Computed values

When As2 Ni6 P1 (P6̄, #174) ((0001) biaxial strain, ε = +2.25%) is calculated with DFT-PBEsol (remark: doubtful: the k-mesh, or the interpolation on it, may be too coarse), the density of states N(E) averaged over approximately EF ± 0.2 eV is 0.656 states/eV per atom.
When Si1 Te1 Zr1 (P4/nmm, #129) is calculated with DFT (LDA) (remark: doubtful), the density of states N(E) averaged over approximately EF ± 0.2 eV is 0.153 states/eV per atom.
We ran RPBE on Pb₂ZrRuO₆ (lead zirconium ruthenium oxide) (P4mm, #99) and found that its formation energy is -1.7 eV atom⁻¹.
When Cl2 O1 Sr2 (Cmmm, #65) is calculated with DFT-PBE (remark: doubtful), the reciprocal of the direction-averaged inverse hole effective mass is 2.155 m₀.
We ran rev-vdW-DF2 on Cd1 Ge1 S2 (I4/mcm, #140) ((001) biaxial strain, ε = +1.2%) and found that its a is 8.509 angstrom, its lattice parameter c is 5.860 angstrom, its crystal density is 3.901 g/cm3, its mean NN distance is 2.447 angstrom, its smallest first-neighbour distance of germanium is 2.286 angstrom and its maximum first-shell Ge–neighbour separation r_max is 2.286 angstrom.
When CdMnTe₂ (cadmium manganese telluride) (Cmmm, #65) ((100) biaxial strain, ε = +2%) is calculated with PBE+rVV10L+U, the largest on-site spin moment is 4.535 μB.
When Pb3 Se2 Te1 (C2/m, #12) (ordered C2/m structure) is calculated with DFT-PBEsol, the relative energy vs. C2/c ordering is -3.945 meV per atom.
We ran DFT (LDA) on CdZn₄Se₅ (cadmium zinc selenide) (I4̄m2, #119) and found that its mean atomic volume is 23 Å3/atom.
When ZnSiN2 (P-6m2) is calculated with TPSS, the density of states N(E) averaged over approximately EF ± 0.2 eV is 0.383 states/eV per atom and the average vF is 3.444 10⁵ m/s.
When Ge1 Si4 Sn1 (Imm2, #44) is calculated with PET-MAD-S 1.6 (machine-learned potential), the mean atomic volume is 23 Å3/atom.
We ran DFT-r2SCAN on intermetallic Y₃Hf₃CoHg₂ (Amm2, #38) (remark: doubtful: it includes the strain energy of another functional's geometry) and found that its formation energy is -0.2 eV atom⁻¹.
We ran DFT-PBE on HfSi2 (Fddd) (on the lattice of VSi2) and found that its lowest optical phonon frequency at Γ (imaginary shown as negative) is 153.5 1/cm.
When rock salt CdS (initial structure: rock salt) is calculated with PBE+D3(BJ), the mean atomic volume is 20 Å3/atom. Experimentally, CdS (F-43m) has a volume of 24.81 Å³/atom (diffraction).
When ScBi₂RuO₆ (scandium bismuth ruthenium oxide) (R3, #146) is calculated with PET-OMat-S (machine-learned potential), the B0 is 114 GPa.
We ran SCAN on C1 Li6 Te1 (P6̄m2, #187) and found that its density of states N(E) averaged over approximately EF ± 0.2 eV is 0.082 states/eV per atom.
When RuFe₃C₄ (ruthenium iron carbide) (R3, #146) ((112̄0) biaxial strain, ε = -1.5%) is calculated with DFT (LDA), the mean atomic volume is 8 Å3/atom.
When intermetallic Mn₆IrPd (P6̄m2, #187) (uniaxial strain ε = -1.6% along [0001]) is calculated with DFT-PBE, the density of states N(E) averaged over approximately EF ± 0.2 eV is 0.745 states/eV per atom, the strain energy per atom is 4.247 meV per atom and the uniaxial tensile stress (negative in compression) is -7.452 GPa.
We ran DFT-PBEsol on InGaAl2O6 (R3) (-3.6% biaxial strain in the (0001) plane, other dimensions held) and found that its average electron effective mass is 0.35 m₀.
When galena (PbS) ((001) biaxial strain, ε = -1%) is calculated with HSE06@PBE, the calculated band gap is 0.8 eV. Experimentally, unstrained PbS (Fm-3m) has a band gap of 0.41 eV (powder, diffuse reflectance).
When CoMn (R-3m) (+1.2% shear strain between [11-20] and [0001]) is calculated with revPBE, the net magnetization is 0.5 μB/atom.
We ran PET-OMat-S (machine-learned potential) on GeSi4C5 (I-4m2) (+0.8% biaxial strain in the (001) plane) and found that its mean atomic volume is 11 Å3/atom.
We ran DFT (LDA) on H1 I2 Rb3 (P4/mmm, #123) and found that its formation energy is -1.2 eV atom⁻¹.
We ran DFT-PBEsol on Sc₂YAlAs₄ (scandium yttrium aluminum arsenide) (Pmmm, #47) (5 GPa) and found that its mean atomic volume is 19 Å3/atom.
We ran rSCAN on thortveitite-type In₂Ge₂O₇ (C2/m, #12) (12 GPa) and found that its reciprocal of the direction-averaged inverse hole effective mass is 1.676 m₀.